{"formula": "monoclinic fluorosulfuryl azide", "sg": "Cc", "case": "at 1 GPa", "xc": "HSE06+D3(BJ)", "calculated smallest direct gap [eV]": 6.312}
{"formula": "cubic perovskite strontium ferrate(IV)", "sg": "Pm3̄m", "case": "+3% uniaxial strain along [001]", "observed": "unstrained SrFeO3 (Pm-3m): saturation moment per atom = 0.7 μB (in a saturating field, 4 K, pulsed-field magnetization along [111])", "xc": "HSE06 hybrid DFT", "net magnetic moment [μB/atom]": 0.80}
{"formula": "K3O4Br", "sg": "I4/mmm", "xc": "HSE06 hybrid DFT", "calculated band gap [eV]": 0.00}
{"formula": "rhombohedral SrLa₂PbO₆", "sg": "R3̄", "xc": "DFT (PBEsol)", "elastic constant C13 [GPa]": 34.64, "elastic constant C33 [GPa]": 111.9, "elastic constant C44 [GPa]": 32.26, "Poisson's ratio (Hill average)": 0.283, "longitudinal speed of sound in a polycrystal [km/s]": 4.539, "transverse speed of sound in a polycrystal [km/s]": 2.498}
{"formula": "tetragonal Ru₂IrNi₂Al₅", "sg": "P4mm", "xc": "r2SCAN meta-GGA", "volume [Å³/atom]": 12.7}
{"formula": "orthorhombic Sr₂GaSn", "sg": "Amm2", "xc": "r2SCAN meta-GGA", "remark": "doubtful", "electron-phonon coupling constant λ": 0.216, "electrons' mean free path at 300 K [nm]": 7.432}
{"formula": "rhombohedral InAlPAs", "sg": "R3m", "case": "at 1 GPa", "xc": "PET-OMAD-S (machine-learned potential)", "volume [Å³/atom]": 23.8}
{"formula": "rhombohedral KLaIn₂Br₆", "sg": "R3", "xc": "DFT (PBEsol)", "hole mass (harmonic mean over directions) [m_e]": 1.262, "shear modulus (Hill average) [GPa]": 2.80, "Young's modulus (Hill average) [GPa]": 7.83, "elastic constant C11 [GPa]": 21.11, "elastic constant C12 [GPa]": 16.96, "elastic constant C13 [GPa]": 10.46}
{"formula": "tetragonal AgCuIn₂Te₄", "sg": "I4̄2m", "case": "-2% biaxial strain in the (001) plane", "xc": "N12", "calculated band gap [eV]": 0.00}
{"formula": "tetragonal TiRuRh₂", "sg": "P4/mmm", "case": "on the lattice of TiRuNi2", "xc": "r2SCAN meta-GGA", "density of states within about 0.2 eV of the Fermi level [states/eV per atom]": 0.938, "mean Fermi velocity [10⁵ m/s]": 4.401, "Drude plasma energy (mean over directions) [eV]": 7.272, "Drude plasma energy (in the basal plane) [eV]": 7.079, "Drude plasma energy (along c) [eV]": 7.644, "resistivity times mean free path, ρλ (mean over directions) [10⁻¹⁶ Ω m²]": 5.285}
{"formula": "tetragonal HfV₂N", "sg": "P4/nmm", "case": "on the lattice of HfTa2N", "xc": "r2SCAN meta-GGA", "remark": "doubtful", "net magnetic moment [μB/atom]": 0.25}
{"formula": "tetragonal Cu₂GaScTe₄", "sg": "I4̄", "case": "on the lattice of Cu2GaAlTe4", "xc": "evGW@r²SCAN", "calculated smallest direct gap [eV]": 1.913}
{"formula": "tetragonal MoCo", "sg": "P4/mmm", "case": "on the lattice of MoIr", "xc": "HSE12s", "density of states within about 0.2 eV of the Fermi level [states/eV per atom]": 0.481, "spin polarisation near the Fermi level [%]": 11.77, "largest spin moment on one atom [μB]": 2.111}
{"formula": "triclinic ZnIn₂S₂Se₂", "sg": "P1", "case": "at 2 GPa", "xc": "HSE06 hybrid DFT", "remark": "without LO-TO splitting", "highest zone-center phonon frequency [cm-1]": 329}
{"formula": "tetragonal LiBiF₄", "sg": "I4₁/amd", "xc": "HSE06 hybrid DFT", "mean electron effective mass [m_e]": 1.01}
{"formula": "tetragonal CoCu₈", "sg": "I4/mmm", "xc": "r2SCAN meta-GGA", "lowest optical phonon at the zone centre (negative if imaginary) [cm⁻¹]": 143.4}
{"formula": "rhombohedral BAlPSb", "sg": "R3m", "xc": "LAK", "hole mass (harmonic mean over directions) [m_e]": 0.245}
{"formula": "orthorhombic ordered Mg₀.₅Hg₀.₅Te", "sg": "Pmn2₁", "xc": "SevenNet-l3i5 (machine-learned potential)", "formation energy [eV/atom]": -0.45}
{"formula": "Ti2ZnSn", "sg": "I4/mmm", "xc": "mBEEF", "density of states within about 0.2 eV of the Fermi level [states/eV per atom]": 0.673, "mean Fermi velocity [10⁵ m/s]": 3.805}
{"formula": "Ac4Se3SCl4", "sg": "P-43m", "xc": "r2SCAN meta-GGA", "volume [Å³/atom]": 31.0}
{"formula": "CdBe2S2Se", "sg": "C222", "xc": "r2SCAN meta-GGA", "static dielectric constant": 16.6}
{"formula": "orthorhombic ordered ZnS₀.₇₅Se₀.₂₅", "sg": "Pmm2", "xc": "SOGGA", "static dielectric constant": 9.3}
{"formula": "rhombohedral InAl₄P₂As₃", "sg": "R3m", "xc": "PET-OMat-S (machine-learned potential)", "elastic constant C44 [GPa]": 33.50, "Poisson's ratio (Hill average)": 0.263, "Vickers hardness (empirical estimate) [GPa]": 5.718, "longitudinal speed of sound in a polycrystal [km/s]": 5.718, "transverse speed of sound in a polycrystal [km/s]": 3.244, "elastic Debye temperature [K]": 374.9}
{"formula": "rhombohedral Pb₃SnSe₄", "sg": "R3̄m", "xc": "PET-OMAD-S (machine-learned potential)", "formation energy [eV/atom]": -0.51}